DFT results

At the LDA level, the point defect Si_P in InGaPAs [R3m] (1 in 7) shows a substitution energy of 1.74 eV. According to RPBE, SnPbSi2Ge4 [Cm] has a V/N of 27.7 Å^3/atom. At the PBE level, a CoCuAl2(010) slab [Cmmm] (14.0 Å film) shows a workfunction of 4.39 eV. At the PET-MAD-S 1.6 (machine-learned potential) level, SnSi7 [Cmm2] shows a V/N of 23.0 Å^3/atom. According to HSE06@PBE, a Ge3Si(10-10) slab [P63mc] (10.4 Å film, hydrogen-capped) has a calculated energy gap of 1.40 eV. According to PBE, the (010) surface of NiSb2 [Pnnm] (12.7 Å film) has a workfunction of 4.49 eV. According to PBEsol, the point defect Pb_In (site 4 of 4) in In2GaP2As [P3m1] (1 in 12) has a unit-cell edge length a of 4.108 Å, a lattice parameter c of 20.36 Å, an average distance from the impurity site to the 4 nearest atoms of 2.677 Å and a change in cell volume per atom of 1.277 %. According to SevenNet-l3i5 (machine-learned potential), HfZr2VSe8 [C2/m] (remark: doubtful: it includes the strain energy of another functional's geometry) has a formation enthalpy of -1.10 eV per atom. Experiment gives the (110) surface of GaP (F-43m) an ionisation energy of 6.01 eV ((110) face). At the LDA level, the (110) surface of zinc-blende GaP [F-43m] (9.7 Å film) shows an ionization potential of 5.51 eV. At the PET-OMat-S (machine-learned potential) level, the (001) surface of NbIrSi [Pnma] (3.6 Å film) shows an E_surf of 2.41 J/m2. At the r²SCAN+D3(BJ) level, lithium antimonate (LiSbO3) [R-3] shows a calculated minimum direct energy gap of 4.069 eV. According to LDA, the point defect Bi_Te (next to 1 Li, 2 Sc and 1 Te) in LiScTe4 [P21/c] (1 in 16) (remark: doubtful) has a total spin moment per cell of 0.001 μ_B and a maximum site-projected spin moment of 0.000 μ_B. According to PBEsol, the neutral point defect O_i in In5AlSb6 [Pmm2] (24-atom cell) has a calculated E_LUMO − E_HOMO of 0.000 eV. According to HSE06, Al2NP [R3m] has a calculated E_LUMO − E_HOMO of 0.160 eV. According to vdW-DF-cx, HfZr2Ti3H6 [Pm] has a V/N of 11.3 Å^3/atom. According to r²SCAN+rVV10, a sheet of LuOBiS2 [P4/nmm] (2 layers) has a hole effective mass (harmonic mean over directions) of 0.087 m_e. According to PBE, the (100) surface of LiCu2P2 [I4/mmm] (7.8 Å film) has a mean nearest-neighbour distance of 2.318 Å, a film thickness t from the outermost nuclear positions of 6.126 Å and a shortest interatomic contact of 2.147 Å. When Hg2SO4 (P2/c) is measured, the formation enthalpy is -740 kJ/mol (298.15 K, CODATA evaluation of measurements). According to rev-vdW-DF2, mercury(I) sulfate (Hg2SO4) [P2/c] has a formation enthalpy of -1.04 eV per atom. At the r²SCAN level, MgZn2As2P4 [P-42m] shows a unit-cell edge length a of 5.711 Å and a lattice parameter c of 5.797 Å. At the PBE level, GaAlInB5N8 [Pm] (remark: doubtful: it includes the strain energy of another functional's geometry) shows a mixing enthalpy with respect to Pm GaAl2B5N8 and Pm GaIn2B5N8 of 100.0 meV atom⁻¹. At the PBEsol level, a TaNbC2(11-20) slab [P-6m2] (7.6 Å film) shows a D(E) averaged from about 0.2 eV below to about 0.2 eV above EF of 0.371 states/eV per atom. At the PBE level, the (100) surface of Mg3Zn2O5 [C2/m] (4.3 Å film) (remark: doubtful: it includes the strain energy of another functional's geometry) shows an E_surf of 2.51 J/m2. At the PBEsol level, SrCaIr3O8 [R3m] shows a mixing enthalpy with respect to R-3m Ca2Ir3O8 and R-3m Sr2Ir3O8 of 3.471 meV atom⁻¹. At the HSE06 level, NaAgClBr [R3m] shows a calculated energy gap of 3.62 eV. According to r²SCAN, a rutile zinc difluoride(110) slab (10.2 Å film) has an ionization potential of 8.34 eV. At the RPBE level, Cd2MgZn3O6 [Cm] shows an electron effective mass m* of 0.16 m_e. According to r²SCAN, the point defect F_O (site 3 of 10) in YScSiO5 [C2] (1 in 20) has a unit-cell edge length a of 14.19 Å, a b lattice parameter of 6.592 Å, a lattice parameter c of 10.25 Å, a mean dopant–nearest-neighbour distance of 1.676 Å and a change in cell volume per atom of 1.560 %. According to SevenNet-l3i5 (machine-learned potential), LaTaN2F2 [Cmc21] has a minimum optical phonon frequency ω_min at the Γ point (imaginary modes negative) of 49.24 1/cm. Measurements on Ge (Fd-3m) find a volume of 22.63 Å³/atom (298 K, diffraction). At the PBEsol level, 2H-germanium shows a V/N of 23.5 Å^3/atom. At the PBE level, indium(III) arsenide (InAs) [Imm2] (under +2.25% of biaxial strain in the (110) plane) shows a unit-cell edge length a of 4.320 Å, a b lattice parameter of 4.463 Å and a lattice parameter c of 6.312 Å. According to HSE06, Ca2ZrRuO6 [I4/m] has a magnetization M of 0.20 μB/atom. According to LDA, a sheet of zirconium molybdate (ZrMo2O8) [P-3m1] (1 layer) (remark: doubtful) has a hole effective mass (harmonic mean over directions) of 5.345 m_e.